K4AuO [Cmcm]; r2SCAN, from the optical spectrum; ħω_p (Drude) 1.70 eV
hexagonal AlBeAsTe [#186]; r²SCAN; volume 22.8 Å3/atom
cubic TiPbBa2O6 [#225], start: r²SCAN, carriers: electrons; G0W0 from r2SCAN; G₀W₀ conduction-band effective mass in the light-mass direction 0.39 m₀; largest principal electron effective mass (G₀W₀) 0.39 m₀; assured electron density-of-states effective mass (G0W0) 0.80 m₀; G0W0 Fermi surface complexity factor for electrons 2.9; assured electron complexity factor (G0W0) 2.9
monoclinic HBO2 [#9]; r2SCAN, static, by perturbation theory; powder-averaged static SHG coefficient 1.09 pm/V; largest zero-frequency second-harmonic coefficient d for co-polarized fields 1.65 pm/V
tetragonal VMg4O5 [#139], temperature: 300; Boltzmann equation in the hybrid HSE06; average phonon linewidth as a percentage of frequency at 300 K from a BTE calculation at the HSE06 level 0.82 %; proportion of lattice thermal conductivity due to interband phonon tunnelling at 300 K (Boltzmann transport, HSE06) 1.68 %
rhombohedral Al3Mg [#166], (10-14) slab; PBEsol; surface energy σ 0.78 J m⁻²
cubic AlZn3Ir4 [#229]; r²SCAN; magnetic moment 0.00 μB per atom
orthorhombic CmTiO3 [#62]; r²SCAN; shear modulus of elasticity 74 GPa; E 197 GPa
hexagonal Zr3B2N2 [#187], (10-11) slab; r²SCAN; surface energy σ 2.49 J m⁻²
hexagonal Ta7BiO19 [#188]; r2SCANh (remark: without LO-TO splitting); highest-frequency Γ mode without LO–TO splitting 1009 cm⁻¹
FeMoO4 [P-1]; r2SCAN+U; formation energy per atom -1.86 eV per atom; vs lab value: FeMoO4 (phase not stated): formation enthalpy -1075 kJ/mol (298 K)
rhombohedral SnTiCl6 [#148], (01-12) slab; r2SCAN+rVV10; surface energy σ 0.17 J m⁻²
LiVWS4 [Pmma]; HSE06; calculated minimum direct band gap 1.51 eV; calculated Eg (with SOC) 1.17 eV
orthorhombic Pd2Cr [#71]; r²SCAN; magnetic moment 0.00 μB per atom
orthorhombic ScCuBaS3 [#63]; Boltzmann equation in r2SCAN; proportion of κL due to wave-like phonon tunnelling at 300 K (Boltzmann equation, r2SCAN) 5.81 %; highest-to-lowest directional ratio of lattice thermal conductivity κl at 300 K obtained by solving the BTE with r2SCAN force constants 1.82; lowest directional κL at 300 K (r2SCAN, phonon BTE) 2.37 W/m·K; average frequency-normalised phonon linewidth at 300 K (Boltzmann transport, r2SCAN) 2.18 %; directionally averaged lattice thermal conductivity κL at 300 K from the r2SCAN phonon BTE 3.15 W/m·K
Mg2TaN3 [C2/c]; HSEsol; formation energy per atom -1.27 eV per atom
Pd2Ag3Zn [P4/mmm], spin-orbit: if heavy; r²SCAN; ρ(300 K) for 8 nm × 8 nm wire (r2SCAN, SOC-corrected where applicable) 18.2 micro-ohm cm
monoclinic Cu2LuO4 [#15]; r2SCAN+U; shear modulus of elasticity 77 GPa; E 202 GPa
monoclinic HfMgLa2O6 [#14], temperature: 300; r²SCAN; lattice thermal conductivity along the most conductive direction at 300 K (BTE, r2SCAN) 4.33 W/m·K; lattice contribution to the thermal conductivity at 300 K (directional average, single isotope per element, r2SCAN + BTE) 4.02 W/m·K; 4-phonon to total scattering rate ratio for heat-carrying modes (phonon BTE, r2SCAN, 300 K) 5.3 %; Λ at κ_cum/κL = 0.5 (r2SCAN phonon BTE, 300 K) 58.9 nm; κL along a at 300 K (BTE, r2SCAN) 4.30 W/m·K; lattice thermal conductivity along the b axis at 300 K (BTE, r2SCAN) 3.59 W/m·K
trigonal AlSb3 [#156]; r2SCAN+rVV10; magnetic moment 0.00 μB per atom
hexagonal GaInSrAs2 [#186], (20-21) slab; r²SCAN (remark: may be polar); surface energy σ 0.72 J m⁻²
LiNbO3-type TiZnO3 [#161]; r2SCAN+rVV10; calculated energy gap 3.27 eV; vs lab value: TiZnO3 (R-3): band gap 3.1 eV
cubic Bi3In [#229]; r2SCAN+rVV10; magnetic moment 0.00 μB per atom
SrIrO3 [Cmcm], (130) surface; r²SCAN; workfunction 3.33 eV; vs lab value: SrIrO3 (orthorhombic perovskite, Pnma): work function 5.3 eV (film, XPS secondary electron cut-off)